Calculations on BaMn2P2 (space group I4/mmm) with BEEF-vdW yield an elastic constant C33 of 83.8 GPa, an elastic constant C44 of 29.7 GPa and an elastic constant C66 of 42.1 GPa.
With r2SCAN+D3, we obtain for FeSO4 (iron(II) sulfate) (space group #62) (remark: D3 may have made this false) a spin moment of Fe of 3.38 μB. Measurements on FeSO4 (orthorhombic, Cmcm) find an ordered moment of 4.1 μB (for Fe, 4.2 K).
With DFT-HSE06, we obtain for zinc-blende ZnSe (space group F-43m) a TO phonon at Γ of 202 cm⁻¹. Experimentally, it has a zone-centre TO phonon of 210 cm⁻¹ (zincblende, 300 K).
Calculations on spinel cadmium indate with r2SCAN0 yield a volume of 14 Å³ per atom. As measured, it has a volume of 13.75 Å³/atom (diffraction).